TaNb3As2P2 in Cm by PET-OMat-S+D3(BJ) (machine-learned potential) => volume 16.4 Å³ per atom
V7Ir in Im-3m by DFT (LDA) => energy of formation -0.28 eV per atom
SiSeS in Pccm by DFT (LDA) (remark: doubtful: it includes the strain energy of another functional's geometry) => energy of formation -0.52 eV per atom
hafnium pentatelluride (HfTe5) in Cmcm, -3% uniaxial strain along [100] by r2SCAN+D3(BJ) => lattice constant a 3.871 Å, lattice constant c 13.80 Å, density 6.869 g/cm³, mean distance to the nearest neighbour 2.873 Å, shortest distance from Hf to its first shell of neighbours 2.920 Å, mean transverse strain 0.684 % [experiment: HfTe5 (Cmcm): a = 3.971, b = 14.499, c = 13.729 Å (295 K, powder diffraction, on the paper's own axes); unstrained HfTe5 (Cmcm): density = 6.806 g/cm³ (298 K, pycnometry)]
CeAg2In in Fm-3m by PBEsol+SOC => largest spin moment on one atom 0.503 μB, largest orbital moment on one atom, in size 0.520 μB [experiment: ordered moment = 0.95 μB (L21 Heusler, for Ce, 2 K, neutron diffraction)]
AuSi2 in Pbca, +4.5% shear strain between [100] and [001] by SG4 => energy relative to the unstrained cell 5.366 meV/atom, shear stress 2.223 GPa
Ag4Au5Zn in P2/m, -0.5% uniaxial strain along [100] by r2SCAN+SOC => density of states within about 0.2 eV of the Fermi level 0.269 states/eV per atom
LiCa5Hg5Sn in Imm2 by r2SCAN+D3(BJ)-ATM => density of states within about 0.4 eV of the Fermi level 0.474 states/eV per atom
vanadium monotelluride (VTe) in Cmcm by PBEsol+SOC => largest spin moment on one atom 1.937 μB, largest orbital moment on one atom, in size 0.006 μB
CuFeBi in P4/nmm, +1.6% uniaxial strain along [001], other dimensions held by DFT (LDA) => net moment 0.77 μB per atom
Zr3Co8In in P3m1, spins ferromagnetic by DFT-HSE06 => theoretical band gap 0.00 eV
Nb8Co3Cu in C222 by DFT-PBEsol => volume 15.2 Å³ per atom